Computed values

With LDA, we obtain for the point defect Se_N (site 8 of 8) in ordered Ge0.5Si2.5N4 [Pm, #6] (1 of 16 replaced) (remark: doubtful: the moment doesn't fit the electron count, so bands are partly filled on this k-mesh) a total spin magnetic moment of the cell of 0.834 Bohr magnetons and a maximum spin magnetic moment on a single atom of 0.187 Bohr magnetons.
Calculations on a (010) slab of sodium bismuth disulfide [Fdd2, #43] (11.6 Å thick film) with GGA-PBEsol yield an electron affinity (EA) of 4.0 eV.
With rigid-ion Morse (force field), we obtain for ordered Zr0.5Ti0.5O2 [I-4m2, #119] a shear modulus (VRH average) of 76.79 GPa, a Hill-averaged Young's modulus of 203.5 GPa, a TiO2–ZrO2 mixing energy (I41/amd endmembers as reference) of 34.66 meV/atom, a ν_H of 0.325, a v_L (polycrystal) of 8.251 km s⁻¹ and a polycrystalline shear wave velocity of 4.201 km s⁻¹. In the lab, Zr0.5Ti0.5O2 (alloy, Pbcn) shows a Young's modulus of 161 GPa (impulse excitation on ceramics of several porosities).
With PBE+D3, we obtain for the neutral point defect H_i in copper aluminum telluride [R-3m, #166] (calculated in a cell of 28 atoms) a density of electronic states g(E) within roughly 0.4 eV on either side of the Fermi level of 0.365 states/eV per atom.
With GGA-PBE, we obtain for the neutral point defect V_Zn in thiospinel Co2ZnS4 (calculated in a cell of 28 atoms) an average nearest-neighbor outward relaxation at the defect site of -0.006 Å and a displacement d_max of the most displaced host atom of 0.036 Å.
With GGA-PBEsol, we obtain for a (10-10) slab of Zr3C2N [P6_322, #182] (14.6 Å thick film) a mean nearest-neighbor separation of 2.240 Å, a slab thickness between the outermost nuclei of 12.90 Å and a minimum interatomic distance of 2.085 Å.
Calculations on a (110) slab of gamma titanium monoaluminide (11.9 Å thick film) with GGA-PBE yield a work function of 4.1 eV.
Calculations on the (010) surface of LiC [Immm] (12.0 Å film) with HSE06 yield an IP of 7.1 eV.